Simulation summary

crystal & space group & system & theory & remark & result & lab value \\
\hline
BaCoSO & Cmcm, No. 63 & +0.75% uniaxial strain along [010] & PBEsol & - & magnetic moment per atom 0.71 Bohr magnetons per atom & - \\
PbCl2-type SrF2 & - & +1.2% shear strain between [001] and [010] & PBE & - & lowest optical phonon frequency at Γ (imaginary shown as negative) 52.23 cm⁻¹; orientationally averaged electronic relative permittivity εr,∞ 2.368; zero-frequency electronic refractive index (directional average) 1.539 & unstrained SrF2 (Pnma): refractive index 1.482 (at 589 nm, cation coordination 9, mean if anisotropic); unstrained SrF2 (fluorite, Fm-3m): electronic permittivity 2.07 \\
Pd3AlPb2Br2 & Imm2, No. 44 & on the lattice of Pd3AlPb2I2 & rev-vdW-DF2 & - & calculated Eg 0.00 eV & - \\
CuCd2GaS4 & I-42m, No. 121 & -1.2% biaxial strain in the (100) plane & HSE06 & - & calculated direct band gap 1.790 eV & - \\
Ga4TeSe2S & R3m, No. 160 & - & PET-MAD-S 1.6+D3(BJ) (machine-learned potential) & - & elastic stiffness coefficient c44 10.62 GPa; Poisson's ratio from the Hill-averaged bulk and shear moduli 0.242 & - \\
Ag2PdSn & Pmmn, No. 59 & - & PET-OMat-S (machine-learned potential) & without LO-TO splitting & maximum zone-center phonon frequency (no LO-TO splitting) 161 cm⁻¹ & - \\
In2TeO & Ima2 & - & r²SCAN & - & formation enthalpy -0.67 eV per atom & - \\
TaSi3C2Ge2 & Cmm2 & at 5 GPa & TPSS & - & N(E) within ~0.2 eV of EF 0.312 states/eV per atom & - \\
Sb2S & Cmce, No. 64 & at 4 GPa & SevenNet-0 (machine-learned potential) & - & V/N 24.8 Å3/atom & - \\
Mg2YTaO6 & P4/mmm, No. 123 & - & SevenNet-l3i5 (machine-learned potential) & - & lowest optical phonon frequency at Γ (imaginary shown as negative) -321.8 cm⁻¹ & - \\
wurtzite ZnSe & P63mc & +2% biaxial strain in the (0001) plane, other dimensions held & PBEsol & - & total energy per atom referenced to zero strain 7.307 meV/atom; average of the two in-plane principal stresses (tension taken as positive) 2.845 GPa & - \\
L12 Pt3Sn & Pm-3m & - & r²SCAN & - & N(E) within ~0.2 eV of EF 0.273 states/eV per atom; avg. Fermi velocity vF 3.202 10⁵ m/s & - \\
HgSnF6 & P4/mmm & - & r2SCAN+D3(BJ) & - & formation enthalpy -2.08 eV per atom & - \\
zinc-blende Si0.5Ge0.5 & F-43m, No. 216 & - & GFN1-xTB (tight binding) & - & isotropic aggregate VP 5.971 km s⁻¹; transverse sound velocity vt of the polycrystalline aggregate 3.299 km s⁻¹; Debye characteristic temperature from elastic data 384.0 K & - \\
CdZn5O6 & Cm, No. 8 & -4.5% biaxial strain in the (010) plane, other dimensions held & HSE06@PBE & - & calculated Eg 2.21 eV & - \\
ZnSn2O5 & Cmcm & - & LAK & - & calculated direct band gap 1.902 eV & - \\
ordered W0.875Mo0.125 & C2/m, No. 12 & +1.6% uniaxial strain along [010] & PBE & - & N(E) within ~0.2 eV of EF 0.481 states/eV per atom; total energy per atom referenced to zero strain 4.396 meV/atom; tension-positive uniaxial stress 5.632 GPa & - \\
ordered Al0.5In0.5N & R3m, No. 160 & +2% biaxial strain in the (0001) plane & HSE06@PBE & - & calculated direct band gap 1.887 eV & Al0.5In0.5N (alloy, wurtzite, P63mc): optical gap 2.56 eV (film, sputtered on sapphire, degenerate n-type 10^20-10^21 cm-3, Burstein-Moss shifted) \\
In5Ga3Te8 & P3m1 & - & LDA & doubtful: it includes the strain energy of another functional's geometry & formation enthalpy -0.27 eV per atom & - \\
omega-Ti & - & +2% biaxial strain in the (10-10) plane & PBE & - & N(E) within ~0.2 eV of EF 1.005 states/eV per atom; total energy per atom referenced to zero strain 9.659 meV/atom; average of the two in-plane principal stresses (tension taken as positive) 4.304 GPa & - \\
Ti4MoCN4 & Imm2, No. 44 & - & r²SCAN & doubtful: it includes the strain energy of another functional's geometry & formation enthalpy -1.46 eV per atom & - \\
HfZrN2 & P-6m2 & P-6m2 order with 25% unlike pairs & PBEsol & - & N(E) within ~0.4 eV of EF 0.256 states/eV per atom & - \\
SiO2 & P6322, No. 182 & at 4 GPa & PBEsol+D3(BJ) & - & V/N 13.7 Å3/atom & SiO2 (P3221) at ambient pressure: volume 12.56 Å³/atom (diffraction) \\
Au2MnSn & Fm-3m, No. 225 & - & PBEsol & - & V/N 17.9 Å3/atom & - \\